First-principles data

Formula; Space group; System; Theory; Average volume per atom [Å³/atom]; observed
Sc1.5Gd0.5O3; Ia-3; random alloy; DFT-r2SCAN; 12.8; -
PbSb2O6-type SrSb2O6; -; -; DFT-r2SCAN; 14.5; volume 14.35 Å³/atom (294 K, diffraction)
Au0.238Pt0.762Al2; Fm-3m; random substitutional alloy; DFT-r2SCAN; 17.4; -
B0.967In0.033P; P6_3mc; random substitutional alloy; DFT-r2SCAN; 12.0; -
CrNbSe5; P2_1/m; -; r2SCAN+rVV10; 21.6; -
ZnSn0.375Ge0.625As2; I-42d; random substitutional alloy; r2SCAN+rVV10; 23.3; -
NbBS; R-3m; -; r2SCAN+rVV10; 14.1; -
GaP0.967N0.033; P6_3mc; random substitutional alloy; DFT-r2SCAN; 19.9; -
Sr3Al3NbSi2O14; P321; -; DFT-r2SCAN; 12.8; -
A-site-ordered perovskite YCu3Mn4O12; -; -; DFT-r2SCAN; 9.5; volume 9.63 Å³/atom (diffraction)
orthorhombic Sc2Mo3O12; -; -; DFT-r2SCAN; 18.2; -
MnIr0.25Rh0.75; Pm-3m; random alloy; DFT-r2SCAN; 13.9; -
GaOF; Pmmn; -; r2SCAN+rVV10; 10.6; -
LaHIBr; R3m; -; r2SCAN+rVV10; 27.7; -
GaPAs (As fraction 0.109); F-43m; random substitutional alloy; DFT-r2SCAN; 20.5; -
Pb2CeCl8; C2/m; -; r2SCAN+rVV10; 29.5; -
KTl2TaBr8; P-1; -; r2SCAN+rVV10; 34.0; -
La2C; R-3m; -; r2SCAN+rVV10; 27.6; -
Sc3S4; C2/m; -; DFT-r2SCAN; 20.1; -
CdGe0.75Si0.25P2; I-42d; random substitutional alloy; DFT-r2SCAN; 22.1; -
La3Ir0.25Nb0.75O7; Cmcm; random alloy; DFT-r2SCAN; 14.9; -
Hf5TaC6; C2/m; -; DFT-r2SCAN; 12.2; -
Ni1.167Zn1.833V2O8; Cmce; random substitutional alloy; r2SCAN+U; 10.9; -
TiBi; P4/nmm; -; r2SCAN+rVV10; 24.2; -